SnGe (P-6m2), +0.75% uniaxial strain along [0001]
functional: GGA-PBEsol
volume per atom: 28.7 Å³ per atom

MgNOY (Pmc2$_{1}$, no. 26)
functional: r²SCAN
CBM effective mass: 0.32 mₑ

BC$_{2}$Hg$_{2}$ (I4/mmm, no. 139)
functional: PET-OMat-S (machine-learned potential)
lowest optical phonon frequency at Γ (imaginary shown as negative): 44.96 cm-1

CaCl$_{3}$PZn$_{2}$ (Pm, no. 6), on the lattice of CaZn2PBr3
functional: DD-PBE0
calculated E$_{g}$: 3.95 eV

CN$_{2}$Nb$_{2}$Ti$_{2}$ (Imm2, no. 44)
functional: optB88-vdW
DOS within ~0.2 eV of E$_{F}$: 0.490 states/eV per atom

beta-cristobalite SiO2 (I-42d), +3% uniaxial strain along [100], other dimensions held
functional: HSE
mean NN distance: 1.608 Å
distance from oxygen to the closest atom in its first coordination shell: 1.606 Å
maximum distance from O to its first-shell neighbors: 1.614 Å

S (Cmcm, no. 63), at 4 GPa
functional: HSE06+D3
calculated E$_{g}$: 1.51 eV
expt.: S (Fddd) at ambient pressure: band gap 2.5 eV

S$_{6}$Se$_{2}$Sn$_{3}$Zr (R-3m, no. 166)
functional: GGA-PBEsol
calculated E$_{g}$: 0.36 eV

Cr$_{3}$Ti (Immm, no. 71)
functional: HSE
volume per atom: 12.2 Å³ per atom

AlCaN$_{3}$Si (P2$_{1}$, no. 4)
functional: vdW-DF-cx
hole eff. mass (directional harmonic avg.): 1.711 mₑ

RhTi$_{3}$Zn$_{2}$ (P4mm, no. 99)
functional: GGA-PBEsol
lattice parameter along the a axis: 3.117 Å
unit-cell edge length c: 9.197 Å
theoretical density: 7.010 g/cm3
mean NN distance: 2.654 Å

BrFr$_{6}$ISe$_{2}$ (P-6m2, no. 187), +2% biaxial strain in the (0001) plane, other dimensions held
functional: r²SCAN
strain-induced change in total energy: 2.277 meV atom⁻¹
average in-plane stress (tensile positive): 0.285 GPa

alpha-As2Te3 (C2/m)
functional: HSE06+D3
remark: without LO-TO splitting
maximum zone-center phonon frequency (no LO-TO splitting): 214 cm-1
expt.: highest zone-centre phonon 200 cm⁻¹ (alpha, monoclinic, powder, 300 K, Raman spectroscopy)

Cd$_{2}$Pb$_{2}$S$_{3}$Te (Pm, no. 6), +4.5% uniaxial strain along [010]
functional: optB88-vdW
volume per atom: 30.8 Å³ per atom

Au$_{2}$KNaSe$_{2}$ (Amm2, no. 38)
functional: r²SCAN
formation energy per atom: -0.77 eV per atom

CdMgTe$_{3}$Zn (Cm, no. 8)
functional: optB88-vdW+U
remark: doubtful: it includes the strain energy of another functional's geometry
E$_{mix}$ (ref. CdZn$_{2}$Te$_{3}$ and CdMg$_{2}$Te$_{3}$, both Imm2): 5.380 meV atom⁻¹

ZrAl3-type InPd$_{3}$ (I4/mmm, no. 139)
functional: GGA-PBEsol
remark: without LO-TO splitting
maximum zone-center phonon frequency (no LO-TO splitting): 209 cm-1

Ba$_{2}$Ni$_{3}$ (P-3m1, no. 164)
functional: GGA-PBEsol
remark: doubtful
DOS within ~0.2 eV of E$_{F}$: 1.014 states/eV per atom

AgCuAl4 (P4/mcc)
functional: PET-MAD-S 1.6 (machine-learned potential)
arithmetic mean of the Voigt and Reuss shear moduli: 13.00 GPa
polycrystalline Young's modulus (Hill): 37.42 GPa
elastic tensor component C$_{11}$: 141.8 GPa
elastic tensor component C$_{12}$: 93.74 GPa
elastic tensor component C$_{13}$: 69.22 GPa
elastic tensor component C$_{33}$: 176.1 GPa

Sc2O2S (P-3m1)
functional: GGA-PBEsol
mean long-wavelength refractive index: 2.546
extraordinary minus ordinary refractive index: -0.030

GaIn$_{4}$P$_{5}$ (Imm2, no. 44)
functional: r²SCAN
lowest optical phonon frequency at Γ (imaginary shown as negative): 58.79 cm-1
lattice thermal conductivity (κ$_{xx}$ + κ$_{yy}$ + κ$_{zz}$)/3 at 300 K: 36.12 W/m·K
isotropic average of the lattice thermal conductivity tensor at 300 K in the absence of isotopic disorder: 36.63 W/m·K

infinite-layer CuO$_{2}$Sr, +0.75% uniaxial strain along [100]
functional: HSE
calculated E$_{g}$: 0.00 eV
expt.: CuO2Sr (Cmcm): optical gap 1.42 eV (roughly, for light polarised along the Cu–O chains, at 300 K, by optical absorption and photoreflectance, on a single crystal)

HPTi (F-43m, no. 216)
functional: HSE
calculated E$_{g}$: 0.00 eV

NaCs2AsBr2Cl4 (I4/mmm)
functional: HSE
CBM effective mass: 0.50 mₑ